Computed values

Crystal; Space group; System; Method; Remark; Valence band maximum below the vacuum level [eV]; expt.
ordered Mg0.25Zn0.75O; Cm, no. 8; (010) slab, 6.5 Å thin film; HSE06@PBE; -; 7.36; -
rock-salt SrS; -; (001) slab, 17.7 Å thin film; PBEsol; -; 4.55; -
β-Sn3N4; -; (0001) slab, 6.9 Å thin film; rev-vdW-DF2; -; 6.00; Sn3N4 (Fd-3m): ionisation energy = 5.9 eV (film)
LiCuO; I4/mmm, no. 139; (110) slab, 12.0 Å thin film; RPBE; -; 3.84; -
Ga5AlN6; P31m, no. 157; (10-10) slab, 9.6 Å thin film; PBE0@PBE; -; 7.15; -
BiSbTe3; -; neutral Te vacancy (next to 1 Bi and 2 Sb) in a sheet, 20-atom cell; HSE06@PBE; doubtful; 4.72; -
BaZrS3; P3m1, no. 156; (11-20) slab, 6.7 Å thin film; PBEsol; -; 5.40; -
ordered InSe0.5S0.5; R3m, no. 160; freestanding sheet, 2L; PBE0@PBE; doubtful; 6.80; -
Hg2PBr; R3m, no. 160; (11-20) slab, 4.3 Å thin film; LDA; -; 5.78; -
BiF3; Pnma; (001) surface, 7.6 Å film; PBE; -; 7.71; -
HgS; P6_3mc, no. 186; (10-10) slab, 3.6 Å thin film; PBEsol; -; 5.08; HgS (phase not stated): ionisation energy = 5.9 eV (photoelectric threshold)
LaVN2F2; Imma, no. 74; (110) slab, 8.0 Å thin film; PBEsol; -; 5.48; -